compound & symmetry & case & method & cell volume per atom [Å^3/atom] & experimental value \\
\hline
AlTaO$_4$ (aluminium tantalate) & Cmc2$_1$ & - & DFT (PBEsol) & 11.9 & AlTaO4 (C2/m): volume 11.73 Å³/atom (diffraction) \\
Ga$_4$TeSe$_2$S & P3m1 & P3m1-type order, 12% pairs of dissimilar atoms & SevenNet-0+D3(BJ) (machine-learned potential) & 25.0 & - \\